- Hf2TiGeO8 (P2/m): PBEsol V/N 11.1 Å³/atom
- ordered Ta0.75Nb0.25Co2 (R3m, #160): PBE formation energy from the elements -0.20 eV per atom
- TaMoN2 (P-6, #174), +1% uniaxial deformation along [11-20]: PBE average DOS within approximately ±0.4 eV of the Fermi level 0.470 states/eV per atom, E_strained − E_unstrained 0.999 meV atom⁻¹, σ (uniaxial, tension positive) 2.877 GPa
- HgSiNP (P3m1, #156): MACE-MPA-0 (machine-learned potential) V/N 17.8 Å³/atom
- Zr8O13 (R-3): PBE (remark: without LO-TO splitting) ω_max(Γ) 710 1/cm
- orthorhombic tridymite (SiO2) (C2221, #20), +1.5% uniaxial deformation along [100], cell otherwise fixed: WC E_strained − E_unstrained 0.630 meV atom⁻¹, σ (uniaxial, tension positive) 0.941 GPa
- ordered Ga0.25Al0.75N (P-4m2, #115): PBEsol+D3(BJ) V/N 10.7 Å³/atom
- ordered PbS0.375Se0.625 (Pm, #6): PBEsol formation energy from the elements -0.54 eV per atom
- Si2CGe (I-42d, #122), -1% biaxial strain parallel to (001): GLLB-SC CBM effective mass 0.25 mₑ
- In2GaAl3As6 (P3m1, #156): PET-OMat-S (machine-learned potential) formation energy from the elements -0.34 eV per atom
- BaSr2V2O8 (R-3m, #166): PBE+U highest spin moment of any atom 0.000 Bohr magnetons
- epsilon-InSe: PBE+D3(BJ) K0 28 GPa [experiment: InSe (3-layer polytype, R3m): bulk modulus = 24 GPa (single crystal, single-crystal X-ray diffraction under pressure)]
- MgPbO2, sheet: PBEsol unit-cell edge length a 3.952 angstrom, average distance from each atom to its closest neighbor 2.082 angstrom, thickness between the outermost atoms 1.546 angstrom, shortest bond length from O to its first coordination sphere 2.006 angstrom, distance from oxygen to the furthest atom in its first coordination sphere 2.006 angstrom
- Al2Cu (P-3m1, #164), +1.5% uniaxial deformation along [1-100], cell otherwise fixed: PET-MAD-S 1.6 (machine-learned potential) (remark: without LO-TO splitting) ω_max(Γ) 344 1/cm
- WMo (Cmmm), +3% biaxial strain in the (010) plane: EAM (force field) (remark: without LO-TO splitting) ω_max(Γ) 245 1/cm
- TlBiS2 (R-3m): PBEsol calculated smallest direct gap 0.169 eV [experiment: band gap = 0.4 eV]
- MgAs2O6 (Cmmm): PBEsol (remark: doubtful: the gap is so narrow that the bands may be inverted) CBM effective mass 0.21 mₑ
- TaZrN2 (P-6m2, #187): PET-MAD-S 1.6 (machine-learned potential) C44 175.9 GPa, isotropic Poisson ratio (VRH) 0.189, aggregate compressional wave velocity VP 6.568 km/s, transverse sound velocity vt of the polycrystalline aggregate 4.066 km/s, Debye temperature ΘD from the average sound velocity 596.6 K
- Sb2S3, two-dimensional structure: r2SCAN conduction band minimum below the vacuum level 4.19 eV
- CuSbSe2 (P4mm, #99): PBE+D3(BJ) V/N 22.5 Å³/atom
- Pb2Si4CGe5 (P3m1, #156): r2SCAN calculated VBM–CBM gap 0.00 eV
- Y2ScAlN4 (P2/m, #10), under 6 GPa: r2SCAN distance from scandium to the furthest atom in its first coordination sphere 2.258 angstrom, ΔV/V -2.934 %
- PbGeBr6 (P312, #149): r²SCAN+D3(BJ) (remark: without LO-TO splitting) ω_max(Γ) 218 1/cm
- wurtzite AlN (P63mc): rSCAN V/N 10.3 Å³/atom [experiment: volume = 10.43 Å³/atom (diffraction)]
- B2 RbCl, +3.6% uniaxial deformation along [110]: SevenNet-l3i5 (machine-learned potential) wavenumber of the lowest-lying optical phonon at the Brillouin zone centre (negative if imaginary) 62.90 1/cm
- Cd2SeTe (Pmc21): GLLB-SC calculated VBM–CBM gap 1.33 eV
- Sn3As5 (R3m, #160), under 1 GPa: PBEsol (remark: doubtful) average DOS within approximately ±0.2 eV of the Fermi level 0.296 states/eV per atom
- Rb2Mn8O17 (C2/m): r2SCAN highest spin moment of any atom 3.040 Bohr magnetons
- 2H-SiC (P63mc, #186), -1.5% uniaxial deformation along [0001]: WC calculated VBM–CBM gap 2.22 eV [experiment: unstrained SiC (2H, P63mc): band gap = 3.3 eV (298 K, indirect, approximate)]
- Cd3Se2Te (P3m1, #156), +3% biaxial strain parallel to (0001): PBEsol calculated smallest direct gap 0.206 eV
- Ru2Cu (P4/mmm), on the lattice of Al2Cu: revPBE average DOS within approximately ±0.2 eV of the Fermi level 1.698 states/eV per atom, average vF 3.142 10⁵ m/s, spin polarization P close to the Fermi level 1.52 %, highest spin moment of any atom 0.586 Bohr magnetons
- In2GaAl3N6 (P3m1, #156): PBE transverse sound velocity vt of the polycrystalline aggregate 4.042 km/s, Debye temperature ΘD from the average sound velocity 576.7 K